Calculated properties

r²SCAN+U predicts that TiV15O24 (P1) has a calculated band-gap energy of 0.30 eV.
r²SCAN predicts that Hf3NbC4(01-18) (R-3m) has a γ_surf of 1.72 J m-2.
r²SCAN predicts that AlAsO4(301) (I-4) (remark: may be polar) has a γ_surf of 1.26 J m-2.
r²SCAN gives BeZnGe2As4 (I-4) an average volume per atom of 21.2 Å^3/atom.
G0W0 from r²SCAN gives CaS (F-43m) a minimum direct G0W0 band gap (r2SCAN starting point) of 5.56 eV and a G₀W₀/r²SCAN gap difference Eg(direct) − Eg(fundamental) of 0.08 eV. When CaS (Fm-3m) is measured, the smallest direct gap is 5.34 eV.
r²SCAN+U predicts that Cu5FeO8 (F-43m) has a magnetization M of 0.21 μB/atom.
r²SCAN gives Sr2IrN2 (I4/mmm) an average volume per atom of 19.1 Å^3/atom.
HSE gives NaBaPS4 (P21/m) a calculated direct band gap of 3.43 eV.
r²SCAN predicts that Pr5Fe2B6 (R-3m) (remark: 4f moments left out) has a largest atom-resolved magnetic moment of 1.91 μ_B, a μ0M of 0.00 T, a modulus of the electron spin polarization P(EF) of 0.00 % and a lowest energy among non-FM spin configurations, referenced to FM of -39 meV per magnetic atom.
r²SCAN predicts that Lu2BeSi(100) (P21/m) has an E_vac − EF of 3.01 eV.
r²SCAN+rVV10 predicts that orthorhombic Cd2SnO4(010) has a γ_surf of 1.33 J m-2.
HSE predicts that SiTeS (C2/m) has a calculated direct band gap of 2.55 eV.
r²SCAN predicts that YMn6Sn6 (P6/mmm) (remark: the magnetic order is undecided) has a largest atom-resolved magnetic moment of 3.73 μ_B, a μ0M of 0.95 T, a modulus of the electron spin polarization P(EF) of 39 % and a lowest energy among non-FM spin configurations, referenced to FM of 0.0 meV per magnetic atom. When it is measured, the ordered moment is 2.26 μB (single crystal, for Mn, 3 K, saturation magnetization per Mn).
r²SCAN gives Fe21Al2B6(110) (Fm-3m) a γ_surf of 2.50 J m-2.
r²SCAN gives Nd2Sn2O7 (Fd-3m) (remark: 4f moments left out) a magnetization M of 0.00 μB/atom.
r²SCAN+rVV10 gives Sr3Al2O6 (I4/mmm) a bulk modulus B of 138 GPa.